We ran DFT (PBEsol) on Ta2O5 (C2/m) (-0.75% biaxial strain in the (010) plane) and found that its mean atomic volume is 17.8 Å³/atom. When unstrained Ta2O5 (Pmmm) is measured, the volume is 12.73 Å³/atom (diffraction). We ran PET-OMat-S (machine-learned potential) on tetragonal Ta5Nb4 (I4/mmm, tetragonal) and found that its mean atomic volume is 18.3 Å³/atom. When trigonal TiNb3S4Se4 (P3m1, trigonal) (at p = 1.5 GPa) is calculated with HSE06+D3(BJ), the mean atomic volume is 19.1 Å³/atom. When C9H5N (P-1) is calculated with r2SCAN+rVV10, the mean atomic volume is 10.7 Å³/atom. Measurements on it find a volume of 11.28 Å³/atom (120 K, diffraction). We ran SG4 on hexagonal CoSn8 (P-62m, hexagonal) and found that its mean atomic volume is 24.1 Å³/atom. We ran MACE-MPA-0 (machine-learned potential) on HfTi3C3Si (R3m) and found that its mean atomic volume is 12.4 Å³/atom. When tetragonal TaAg5Zn4 (P4/mmm, tetragonal) is calculated with hybrid DFT (HSE06), the mean atomic volume is 16.3 Å³/atom. When orthorhombic Ta3WAl12 (Immm, orthorhombic) is calculated with EAM (force field), the mean atomic volume is 16.8 Å³/atom.